{"formula": "MoMgN2", "sg": "P63/mmc", "case": "-4.5% biaxial strain in the (10-10) plane, other dimensions held", "xc": "optB88-vdW", "energy relative to the unstrained cell [meV/atom]": 88.22, "mean in-plane stress, positive in tension [GPa]": -35.22}
{"formula": "WSTe", "sg": "F-43m", "xc": "HSE12", "computed band gap [eV]": 0.00}
{"formula": "ordered SnSi1.5Ge0.5C2", "sg": "P3m1", "case": "-0.5% uniaxial strain along [11-20]", "xc": "r²SCAN", "mean transverse strain [%]": 0.094}
{"formula": "ordered Cd0.5Zn1.5AuAg3", "sg": "C2/m", "xc": "r²SCAN", "mean distance from Au to its 12 nearest neighbours [Å]": 2.866, "mean distance from Cd to its 12 nearest neighbours [Å]": 2.888}
{"formula": "GaRhTiMg", "sg": "F-43m", "xc": "evGW0@r2SCAN", "computed smallest direct gap [eV]": 1.576}
{"formula": "ordered YTa0.5Nb0.5Se4", "sg": "C2", "xc": "rev-vdW-DF2", "density of states within about 0.4 eV of the Fermi level [states/eV per atom]": 0.113}
{"formula": "Al2BPAs2", "sg": "P3m1", "xc": "GGA-PBEsol", "mean electron effective mass [m_e]": 0.17}
{"formula": "loellingite FeAs2", "case": "at 4 GPa", "observed": "FeAs2 (Pnnm) at ambient pressure: Debye temperature 510 K (single crystal, calorimetric, specific heat)", "xc": "r²SCAN", "elastic Debye temperature [K]": 558.2}
{"formula": "Al4GaN2As3", "sg": "R3m", "xc": "OFR2", "density of states within about 0.2 eV of the Fermi level [states/eV per atom]": 0.052}
{"formula": "Al2Pt5Sc", "sg": "I4/mmm", "xc": "GGA-PBEsol", "volume [Å³/atom]": 14.8}
{"formula": "InAg2Mg3", "sg": "P4/mmm", "xc": "r²SCAN", "volume [Å³/atom]": 19.5}
{"formula": "YLaO3", "sg": "P2/m", "xc": "r2SCAN+D3(BJ)", "mean electronic relative permittivity": 4.289, "long-wavelength refractive index (mean over directions)": 2.071}